1. normal spinel magnesium indate: B3LYP theoretical band gap 3.9 eV
2. Sc2AlIn3N6 (space group P1): GW (G0W0@PBE) theoretical band gap 2.4 eV
3. tetragonal iron monoselenide, at the lattice parameters of FeTe: rev-vdW-DF2 theoretical band gap 0.0 eV
4. Ni-Au-Cu-Sn compound Ni3AuCu2Sn2 (space group Pm): GGA-PBE theoretical band gap 0.0 eV
5. Ta-Al-Ru compound Ta4Al3Ru (space group Im-3m), at the lattice parameters of Sc4Al3Ru: GGA-PBE theoretical band gap 0.0 eV
6. CoPtF4 (space group Cmmm): HSE (remark: doubtful: the run may have ended in a false, metastable or unconverged electronic or spin state) theoretical band gap 2.5 eV
7. FePt3 (space group P4/mmm), at 1.5 GPa: RPBE theoretical band gap 0.0 eV
8. GaBS2 (space group P-6m2): HSE06@PBE theoretical band gap 2.1 eV
9. magnesium telluride (space group Fm-3m): PBEsol+D3(BJ) theoretical band gap 0.4 eV; vs observed: MgTe (phase not stated): band gap 3.49 eV
10. Sn5Se4Te (space group C2/m), 0.5 GPa: TASK (remark: doubtful: so small a gap may close between the k-points) theoretical band gap 0.1 eV; vs observed: SnSe0.8Te0.2 (alloy, Pnma) at ambient pressure: optical gap 0.6 eV (298 K, Te content approximately 20%, near solubility limit)
11. chlorine trifluoride (space group Cmc21): LDA theoretical band gap 2.6 eV
12. B20 ruthenium monosilicide, 4.5 GPa: r²SCAN theoretical band gap 0.3 eV; vs observed: RuSi (P213) at ambient pressure: band gap 0.26 eV (electrical transport)